Computed values

- AgCl (silver chloride) (No. 186): vdW-DF3-opt1 (remark: without LO-TO splitting) highest zone-center phonon 206 cm-1 [experimental value: AgCl (Fm-3m): highest zone-centre phonon 105 cm⁻¹ (290 K, far-infrared reflection)]
- Hf4GaSnN2 (No. 187): MACE-MPA-0 (machine-learned potential) lowest optical phonon at the zone centre (negative if imaginary) 47.37 cm⁻¹
- TaZnBi (No. 139): HSE density of states within about 0.2 eV of the Fermi level 0.298 states/eV per atom, shear modulus (Hill average) 39.28 GPa, Young's modulus (Hill average) 102.0 GPa, elastic constant C11 135.8 GPa, elastic constant C12 97.81 GPa, elastic constant C13 55.29 GPa
- LaPd3Au2 (No. 191): r2SCAN+SOC density of states within about 0.4 eV of the Fermi level 0.403 states/eV per atom
- NaNiO2 (sodium nickel oxide) (No. 14): r²SCAN largest spin moment on one atom 0.865 μB [experimental value: NaNiO2 (monoclinic Jahn-Teller distorted layered structure, C2/m): ordered moment 1 μB (powder, for Ni, neutron diffraction)]
- La4P3Se (I4/mmm), on the lattice of Y4P3Se: r²SCAN resistivity from phonons at 300 K (in the basal plane) 18.02 μΩ cm, resistivity from phonons at 300 K (along c) 20.03 μΩ cm, electron-phonon coupling constant λ 0.204, electrons' mean free path at 300 K 14.58 nm
- Re2FeAl (No. 47): AM05 magnetic moment 0.2 μB/atom
- In6P5Sb (P3m1): PET-OMat-S (machine-learned potential) bulk modulus 52 GPa
- Ba2Rh2Si5Ge (No. 38): BEEF-vdW volume 20 Å³/atom
- Sr2Mn2OSe2F2 (No. 139): DFT-LDA largest spin moment on one atom 4.056 μB
- SrMgTi2O6 (No. 225): r2SCAN+D3(BJ) (remark: doubtful: the cell and its end members may not have kept one structure) energy of mixing from SrTiO3 and MgTiO3 in the Pm-3m structure 8.237 meV/atom
- BTaO4 (No. 216): GGA-PBEsol (remark: without LO-TO splitting) highest zone-center phonon 1145 cm-1